reaction Mo(N(CH3)2)(NH3)* → Mo(N(CH3)2)* + NH3* on Mo/N-terminated β-Mo2N(001); harmonic transition-state theory on RPBE//rev-vdW-DF2; log10 of the forward rate constant in s⁻¹ (200 °C) 4.1; log10 of the forward rate constant in s⁻¹ (300 °C) 5.7; log10 of the forward rate constant in s⁻¹ (400 °C) 6.7
free-standing (101) slab of polar orthorhombic (Pca21) HfO2 with 8 cation layers, polar axis c, with 4 H2O taken up on each face and 1 × (H⁺ taken off on the positive face and H⁺ added on the negative face) per 36 Å² cell; r2SCAN+rVV10 (remark: not checked against measurements); mean bond length in cation layer 7 (counted from the polarization's positive face) 2.135 Å; mean bond length in cation layer 8 (counted from the polarization's positive face) 2.130 Å
amorphous SiO2 surface bearing 4.1 OH groups per nm², reaction O-[C4H12NSi]* + Hf(OtBu)4 → O-Hf(OtBu)3* + [C4H12NSi]OtBu (Hf(OtBu)4 = tetrakis(tert-butoxo)hafnium) at a full inhibitor layer of bis(dimethylamino)dimethylsilane (bound by SiMe2(NMe2)2 + H* → SiC4H12N* + C2H7N; 2.1 per nm²), 1.45 nm² cell; r2SCAN+rVV10 (remark: one patch of a glass that a learned potential made; the slab has a lower form); reacting Si-O distance at the transition state (shorter of two) 1.76 Å; reacting Si-O distance at the transition state (longer of two) 2.09 Å; reacting Hf-O distance at the transition state (shorter of two) 2.30 Å; reacting Hf-O distance at the transition state (longer of two) 3.12 Å
bimolecular gas-phase addition step HCl + RuOF4 → Ru(OH)ClF4; PW6B95-D3(BJ)//ωB97X-D3(BJ) (remark: not checked against measurements; spin-contaminated); activation enthalpy at 298 K (from separated reactants, triplet path) 114.6 kJ/mol
reaction NiCp2(g) + SiH4(g) → NiSi(s) + 2 CpH(g) + H2(g); rev-vdW-DF2 (remark: this method missed its lab check, putting depositions too far uphill); electronic reaction energy -2.12 eV; reaction free energy with each gas at 1 bar (200 °C) -2.62 eV; reaction free energy with each gas at 1 bar (300 °C) -2.74 eV; reaction free energy with each gas at 1 bar (400 °C) -2.86 eV
a-InZnO (In:Zn = 1:1), In atom (bonded to 5 O at 2.11 to 2.24 Å), defect-free, quenched sample 4; LAK on r2SCAN geometries (remark: such values missed their lab check, which had only other elements; a learned potential made the glass); quadrupole coupling C_Q of ¹¹⁵In 175 MHz
hydrogen at an interstitial site near the junction of monoclinic-phase HfO2(001) and amorphous SiO2, 0.5 Å into the amorphous SiO2 from interface 1, bonded to 1 O at charge +1, bonded to 2 Hf at charge -1; DFT-HSE06 (remark: one site in one model; a metastable level; the H stays a proton, with its electrons on the stack's own atoms; its depth differs with its charge; this method missed its lab check; includes rebonding); vertical level above valence band of monoclinic HfO2 (charge -1 to 0) 0.70 eV; relaxation energy after the vertical transition (charge -1 to 0) 2.52 eV; mass-weighted displacement ΔQ between the charge states (0/-1) 6.1 amu^½ Å
w-Al0.67Sc0.33N(0001) capacitor (Pt(111) electrodes, shorted, V = 0), 8 cation planes thick, ordered alloy with zigzag chains of the rarer cation, at +2% biaxial strain, fcc Pt strained to fit the film, abrupt single-domain model; PBEsol on r2SCAN+rVV10 geometries (remark: the same calculation in r2SCAN+rVV10 missed its lab check; includes any change in the interface's bonding); change in the electron barrier on polarization switching (pointing away from the electrode minus toward it) -0.10 eV
Cu2 Hf1 In1 (space group Fm-3m, No. 225), (001) top surface, current in that plane and perpendicular to [110], single crystal with fully diffuse surfaces; r2SCAN + a Boltzmann size-effect model (remark: not checked against measurements; its bulk resistivity comes from a calculation that missed its lab check); square-wire resistivity at 295 K (5 nm wide) 40.5 μΩ cm; square-wire resistivity at 295 K (10 nm wide) 25.8 μΩ cm; square-wire resistivity at 295 K (20 nm wide) 18.8 μΩ cm
calcium-doped Hf0.5Zr0.5O2 in the polar Pca2_1 phase, Ca on 3.12% of cation sites with compensating V_O on 1.56% of O sites, (001) film at +1% biaxial strain, one quasi-random Zr16Hf15CaO63 cell, uniform polarization reversal with oxygen crossing the cation planes, through Pbcm; DFT-PBEsol (remark: not checked against measurements); switching barrier 154.4 meV per formula unit; energy of the reversed state relative to the start, with the dopants left in place 0.6 meV per formula unit; spontaneous polarization (half the charge switched along c) 66.6 μC/cm²
amorphous 2:1:2 indium-gallium-zinc oxide, O atom (neighbours Zn at 1.86 Å (which has 3 O), Ga at 1.94 Å (6 O), In at 2.14 Å (5 O); 3.13 Å from the defect) at an O vacancy (charge +1; the missing O was bonded to 1 In, 1 Ga and 1 Zn; nearest metals Ga at 1.7 Å, Zn at 2.0 Å, In at 2.1 Å, In at 3.3 Å and Zn at 3.4 Å); HSE06 on r2SCAN geometries (remark: a learned potential made the glass; the structure isn't a minimum in HSE06; this form is never the stable one in HSE06); net s spin on the atom (in its PAW sphere) 0.004 electrons; net p spin on the atom (in its PAW sphere) 0.058 electrons
low-density non-crystalline InGaZnO4 (mass density 4.75 g/cm³), In atom (bonded to 5 O at 2.04 to 2.23 Å) (the higher in coupling of 2 such), defect-free, quenched sample 8; HSE06 on r2SCAN geometries (remark: such values missed their lab check, which had only other elements; a learned potential made the glass); quadrupole coupling C_Q of ¹¹⁵In 201 MHz
Si2 Ti1 (space group Fddd, No. 70), random vacancies on the Si sublattice, 6.2 per 100 lattice sites, or 9% of the Si sites; r2SCAN on PBEsol geometries; rough share of the projected density of states at the Fermi level (on Ti) 83 %; rough share of the projected density of states at the Fermi level (on Si) 17 %
α-Al2O3, Cl–O defect pair (Cl_O–O_i), in its lowest form at each charge; DFT-r2SCAN (remark: not checked against measurements); relaxation volume (charge -1, Fermi level at the valence band top) 21.9 Å³; relaxation volume (charge -1, Fermi level at the conduction band bottom) 13.9 Å³; slope of the formation energy with tensile biaxial strain in the (001) plane (charge -1, Fermi level at the valence band top) -679 meV/%; slope of the formation energy with tensile strain under uniaxial stress along [100] (charge -1, Fermi level at the valence band top, minimum over orientations) -245 meV/%; slope of the formation energy with tensile strain under uniaxial stress along [100] (charge -1, Fermi level at the valence band top, maximum over orientations) -233 meV/%
Cl on O's site in amorphous In-Ga-Zn oxide (In:Ga:Zn = 1:3:2), at an O site originally bonded to Ga at 1.82 Å, Ga at 1.88 Å, Zn at 1.94 Å; HSE06 (relaxed in HSE06) (remark: a learned potential made the glass; not checked against measurements; one site in one model; the ion has left its site, so it's more like an interstitial near a neutral vacancy); transition level below conduction band (+1/-1) -0.27 eV
gas-phase dissociative electron attachment e⁻ + AlH(OMe)2 → Al(OMe)2 + H⁻; PBE0-D3(BJ)//ωB97X-D3(BJ) (remark: not checked against measurements); thermochemical threshold energy at 0 K 2.87 eV
the product complex of the gas-phase silylation Nb(CH3O)5 + Si2H6 → Nb(CH3O)4(SiH3) + SiH3OCH3, singlet; r2SCAN-D4//ωB97X-D3(BJ) (remark: not checked against measurements); enthalpy at 298 K relative to the separated reactants 2.1 kJ/mol
MoNi4 (space group I4/m), r2SCAN structure; LAK + Boltzmann transport with a constant mean free path (remark: not checked against measurements); transverse orbital magnetoresistance Δρ/ρ (averaged over three axes, with field times mean free path at 100 T nm) 1.0 %; transverse orbital magnetoresistance Δρ/ρ (averaged over three axes, with field times mean free path at 1000 T nm) 31 %; longitudinal orbital magnetoresistance Δρ/ρ (averaged over three axes, with field times mean free path at 100 T nm) 0.58 %; longitudinal orbital magnetoresistance Δρ/ρ (averaged over three axes, with field times mean free path at 1000 T nm) 21 %
missing O atom near the interface of amorphous HfO2 with amorphous InGa3Zn2O8, 0.2 Å into the amorphous HfO2 from interface 1, total charge 0, reaction: the O vacancy + H2 → 2 H on its cations; DFT-HSE06 (remark: one path at one site in one model; may include a change elsewhere in the stack; not checked against measurements); energy of the transition state relative to the neutral site alone and H2 in the gas 1.46 eV
hydroxylated hexagonal La2O3(0001) with a surface OH concentration of 10.0 × 10¹⁴ cm⁻², N atom (in C4H12HfN2; bonded to 2 C and Hf; one of 2 alike) of the adsorbed product of the step O-H* + O-Hf(NMe2)3* → (O)2Hf(NMe2)2* + HNMe2 (earlier: Hf(NMe2)4 binds at O-H and loses NMe2 as HNMe2), coverage 0.83 per nm²; PBEsol ΔSCF on r2SCAN+rVV10 geometries (remark: not checked against measurements; one of several forms of this termination; the surface is metastable, as it has a lower form; the product may have lower forms; a little less sure, as it converged slowly); core-level N 1s binding-energy shift (relative to N bonded to 2 C and Hf in gaseous Hf(NMe2)4) -2.05 eV
SiH(NMe2)3 adsorbed on bare CoSi2(111), ending in a Si-Co-Si trilayer, coverage 0.91 per nm², reacted: split into SiC6H18N3 (on Co and Si) and H (on Co), 1 Si-H bond opened; r2SCAN+rVV10 (remark: not checked against measurements; other products may be lower); reactive adsorption energy from the gas (negative if exothermic) -2.75 eV
cubic Hf3N4 (space group I-43d); rev-vdW-DF2; volume 10.7 Å³ per atom [measured: volume = 10.75 Å³/atom (diffraction)]
Au (space group Fm-3m), Bi on Au's site at the coherent twin boundary on (111); PBEsol on rescaled r2SCAN geometries (VASP) (remark: not checked against measurements); segregation energy (on the site nearest the fault plane, negative if bound) -0.088 eV
gaseous (CH2SiH2)3⁺, doublet, cation of: 1,3,5-trisilacyclohexane; ωB97X-D3(BJ); least positive Hirshfeld charge on one CH2 group -0.10 e; most positive Hirshfeld charge on one CH2 group 0.10 e; least positive Hirshfeld charge on one SiH2 group 0.28 e; most positive Hirshfeld charge on one SiH2 group 0.41 e; lowest Hirshfeld spin population on one CH2 group 0.01; highest Hirshfeld spin population on one CH2 group 0.50